crystal; space group; system; method; volume [Å³/atom]; expt.
BaNiSe3; #194; -; PET-OMAD-S (machine-learned potential); 22.8; -
Y3PdMg2; #123; -; DFT-PBEsol; 24.3; -
LaNi4Al2; #139; -; DFT-r2SCAN; 14.4; -
CO2; Pbcn; -0.75% biaxial strain in the (100) plane; HSE06+D3; 15.3; unstrained CO2 (Pa-3): volume = 14.82 Å³/atom (150 K, diffraction)